- CaAg₅Mg (I4̄m2): PET-OMAD-S (machine-learned potential) bulk modulus 73 GPa
- MnCrB₂ (Amm2), on the lattice of WCrB2: WC density of states within about 0.2 eV of the Fermi level 0.692 states/eV per atom, mean Fermi velocity 2.359 10⁵ m/s, spin polarisation near the Fermi level 24.34 %, largest spin moment on one atom 2.278 μB
- ordered Sn₀.₂₅Ge₀.₁₂₅Si₀.₆₂₅ (Pm): HISS calculated smallest direct gap 0.688 eV, hole mass (harmonic mean over directions) 0.168 m_e
- ScGaB₂N₄ (Cmmm): AM05 (remark: doubtful: it includes the strain energy of another functional's geometry) formation energy 0.31 eV/atom
- Ba2CuAuO4 (P4/mmm): DFT (LDA) magnetic moment 0.00 μB/atom
- Fe5Al3 (Im-3m): DFT (r2SCAN) lattice constant a 5.845 Å, density 5.991 g/cm³, mean distance to the nearest neighbour 2.531 Å
- 3R β-CuCNS, +2% uniaxial strain along [11-20], other dimensions held: hybrid DFT (HSE06) calculated band gap 3.49 eV [expt.: unstrained CuCNS (beta, hexagonal (rhombohedral), R3m): band gap 3.6 eV (powder, UV-visible absorption)]
- KLuTe₂ (R3̄m): DFT (r2SCAN) lowest optical phonon at the zone centre (negative if imaginary) 87.35 cm⁻¹
- PtNO₂F₆ (Cmmm): HISS magnetic moment 0.10 μB/atom
- PbCd₄Se₅ (Imm2): PET-MAD-S 1.6+D3(BJ) (machine-learned potential) highest zone-centre vibration of the computed cell 189.4 cm⁻¹
- Ga3Al2N2As3 (R3m): HSE12s volume 17.8 Å³/atom
- InBPSb (R3m): DFT (PBEsol) volume 21.5 Å³/atom